Computed values

| Crystal | Symmetry | System | Method | Remark | Result | observed |
|---|---|---|---|---|---|---|
| ReSSe | - | nanosheet, keeping the WSSe lattice | PBEsol | - | wavenumber of the lowest-lying optical phonon at the Brillouin zone centre (negative if imaginary) 155.6 cm^-1 | - |
| CIPSe (CuInP2Se6) | No. 163 | +1.5% biaxial strain parallel to (0001), zero out-of-plane strain | SevenNet-0+D3(BJ) (machine-learned potential) | - | total energy per atom referenced to zero strain 2.613 meV per atom; direction-averaged in-plane stress σip (positive for tension) 1.197 GPa | - |
| Co2RhAl intermetallic | No. 71 | - | PBE | doubtful: it includes the strain energy of another functional's geometry | formation energy from the elements -0.29 eV per atom | - |
| Mg3Cd5Se2Te6 | No. 160 | - | r²SCAN+rVV10 | doubtful: it includes the strain energy of another functional's geometry | formation energy from the elements -0.75 eV per atom | - |
| aluminum indium gallium oxide (AlInGa2O6) | No. 164 | +1.5% isotropic strain within the (10-10) plane | PBE | - | total energy per atom referenced to zero strain 3.395 meV per atom; direction-averaged in-plane stress σip (positive for tension) 3.445 GPa | - |
| barium strontium zirconium oxide (BaSrZr2O6) | No. 38 | +2.4% biaxial strain parallel to (100), zero out-of-plane strain | PBE | - | ⟨dNN⟩ 2.224 Å; minimum first-shell distance around O 2.082 Å; longest O–neighbour distance in the first coordination sphere 2.232 Å | - |
| TaTiCo6 intermetallic | No. 187 | - | MACE-MPA-0 (machine-learned potential) | - | elastic tensor component C44 65.00 GPa | - |
| VIr4B2P | No. 140 | - | PBE | - | largest atomic spin magnetic moment 0.900 Bohr magnetons | - |
| tungsten titanium silicide (WTiSi2) | No. 26 | - | MACE-MPA-0 (machine-learned potential) | doubtful: it relaxed to a cell whose proportions differ from the given one's by over 8% | volume 14.1 Å³/atom | - |
| barium strontium niobium oxide (BaSr2Nb3O9) | No. 123 | +2.4% biaxial strain parallel to (110), zero out-of-plane strain | PBEsol | - | density of electronic states g(E) within roughly 0.4 eV on either side of the Fermi level 0.252 states/eV per atom; direction-averaged in-plane stress σip (positive for tension) 9.128 GPa | - |
| Ti2NbMo3 intermetallic | No. 65 | -1.2% isotropic strain within the (001) plane | PBE | - | density of electronic states g(E) within roughly 0.2 eV on either side of the Fermi level 1.109 states/eV per atom | - |
| LaGa3B4O12 | No. 155 | - | SevenNet-l3i5 (machine-learned potential) | without LO-TO splitting | highest phonon wavenumber at q = 0 (without LO–TO splitting) 1286 cm^-1 | - |
| BeLa2P2Te | No. 187 | - | PET-OMat-S (machine-learned potential) | - | formation energy from the elements -1.01 eV per atom | - |
| HfSiC2 | P3m1 | - | AM05 | - | electron band mass 0.80 mₑ | - |
| GaBP2 | No. 160 | -0.8% isotropic strain within the (0001) plane | PBE | - | wavenumber of the lowest-lying optical phonon at the Brillouin zone centre (negative if imaginary) 127.8 cm^-1 | - |
| Ge4SSe2Te | No. 6 | +1.5% uniaxial deformation along [100], cell otherwise fixed | r²SCAN+rVV10 | - | total energy per atom referenced to zero strain 0.431 meV per atom; uniaxial normal stress (compression negative) 0.505 GPa | - |
| scandium zinc silicide (Sc2ZnSi) | No. 123 | pressurized to 1.5 GPa | PBEsol | - | a 3.323 Å; lattice parameter c 6.260 Å; calculated density 4.406 g cm⁻³; ⟨dNN⟩ 2.819 Å; minimum first-shell distance around Si 2.814 Å; longest Si–neighbour distance in the first coordination sphere 3.323 Å | - |
| ordered Ge0.3Si0.7 | No. 160 | -1% isotropic strain within the (0001) plane | PBEsol | - | volume 20.5 Å³/atom | - |
| WAsBr | No. 156 | - | PBE+D3(BJ) | - | volume 19.4 Å³/atom | - |
| magnesium sulfide (MgS) | No. 186 | - | PBEsol | - | volume 22.5 Å³/atom | MgS (Fm-3m): volume = 17.61 Å³/atom (diffraction) |
| Hf4Pt3NiGe4 | R3m | on the lattice of Ti4Pt3NiGe4 | SCAN | - | computed energy band gap 1.09 eV | - |
| Na3AlCSe | No. 46 | -2% isotropic strain within the (001) plane | WC | - | mh* (harmonic average over directions) 1.563 mₑ | - |
| CaC2-type barium peroxide | - | +2% biaxial strain parallel to (110), zero out-of-plane strain | vdW-DF-cx | - | total energy per atom referenced to zero strain 6.947 meV per atom; direction-averaged in-plane stress σip (positive for tension) 3.160 GPa | - |
| molybdenum palladium germanide (MoPdGe) | No. 189 | -3% isotropic strain within the (10-10) plane | PBE | - | volume 15.1 Å³/atom | - |
| Zr3Ge2SiN8 | No. 6 | - | PBEsol | doubtful | mh* (harmonic average over directions) 1.414 mₑ | - |
| Cd4S2SeTe | No. 8 | - | r²SCAN | - | electron band mass 0.12 mₑ | - |
| MgInSe2I | No. 10 | - | PBEsol | - | volume 28.4 Å³/atom | - |
| lithium silver sulfide (LiAgS) | No. 216 | - | MS2 | - | volume 17.8 Å³/atom | - |
| MnCoPd3Ni3 intermetallic | No. 115 | - | PBE | - | net spin moment 1.07 Bohr magnetons per atom | - |
| Fe3Co7 intermetallic | No. 38 | - | PBEsol | - | a 4.044 Å; unit-cell edge length b 2.451 Å; lattice parameter c 21.32 Å; calculated density 9.119 g cm⁻³; ⟨dNN⟩ 2.440 Å; minimum first-shell distance around Fe 2.451 Å | - |
| CuCrO2 | R-3m | - | revTPSS | not the ground state | net spin moment 0.75 Bohr magnetons per atom | - |
| CoNi3Ge2Si2 | No. 6 | - | PET-OMat-S (machine-learned potential) | - | arithmetic mean of the Voigt and Reuss shear moduli 65.12 GPa; isotropic Young's modulus in the Voigt–Reuss–Hill (VRH) scheme 171.6 GPa; VRH Poisson's ratio 0.318; polycrystalline P-wave velocity 5.858 km/s; polycrystalline shear wave velocity 3.028 km/s; elastic-constant Debye temperature TD 432.0 K | - |